compound, space group, system, theory, remark, result, measured
Ga2GeO5, P6/m, -, r²SCAN, -, E_form -1.9 eV per atom, -
AgBi6Zr6S19Cl5, P2_1/m, -, r2SCAN+rVV10, -, shear modulus 12 GPa; elastic modulus 31 GPa, -
Rh2Ag3Zn3 intermetallic, Pmma, -, r²SCAN, -, atomic volume 15 Å³ per atom, -
wurtzite aluminum monophosphide, P6_3mc, Si_P defect, the study of a defect in HSE06 (with r2SCAN's lattice and size correction), -, HSE06 donor charge transition level below the conduction band minimum 2.60 eV; EA − E_VBM of the defect (HSE06) 0.71 eV; HSE06 depth of the defect's deepest level from the nearer band edge 0.71 eV, -
HfV15O40 (hafnium vanadium oxide), I4, -, r2SCAN+U, -, mass density 3.73 g/cc; E_hull (compound itself excluded from the hull) 39 meV atom⁻¹, -
(-112)-oriented NdTbGaAlO6 surface, P-1, against: GaN, r²SCAN, 4f levels left out, semi-local DFT ionization potential (IP) 7.20 eV; semilocal electron affinity χ = E_vac − EC 1.38 eV, -
MgHfW3O12 (magnesium hafnium tungsten oxide), P2_13, -, r²SCAN, -, atomic volume 19 Å³ per atom, -
rubidium niobate, R3m, -, r²SCAN, -, atomic volume 14 Å³ per atom, RbNbO3 (P-1): volume 17.24 Å³/atom (diffraction)